r²SCAN+rVV10 predicts that Cs₄Zr₃Se₁₄ in C2/c has a density of 4.63 g/cc, a signed distance to the hull of all other phases (positive above) of 14 meV per atom and an atomization energy per atom of 4.02 eV atom⁻¹.
r2SCAN predicts that Li₂BeO₂ in P-3m1 has a V/N of 7.0 Å³/atom.
optB86b-vdW predicts that beta-TeI in C2/m has a density of 5.53 g/cc and a signed distance to the hull of all other phases (positive above) of -1 meV per atom. Measurements on it find a density of 5.57 g/cm³ (β, single crystal, observed density, direct density measurement).
r²SCAN, of the electrons alone, at long wavelengths gives cubic strontium zirconium trioxide in Pm-3m a refractive index n of 2.050 and an optical birefringence of 0.000.
r2SCAN gives dilithium peroxide in Pnnm a density of 2.15 g/cc, a signed distance to the hull of all other phases (positive above) of 34 meV per atom and an atomization energy per atom of 3.70 eV atom⁻¹. In the lab, Li2O2 (P63/mmc) shows a density of 2.31 g/cm³.
r2SCAN gives SrCuSF in P4/nmm a V/N of 16.8 Å³/atom. In the lab, SrCuSF (P4/nmm) shows a volume of 16.94 Å³/atom (diffraction).
r²SCAN+D4 predicts that BiAuS2 in R-3m has a total magnetic moment per atom of 0.00 μB per atom.
r2SCAN predicts that LaZrZn₂ in P4/mmm has a density of 6.83 g/cc, an atomization energy per atom of 3.41 eV atom⁻¹ and a density of states at the Fermi level of 0.71 per eV per atom.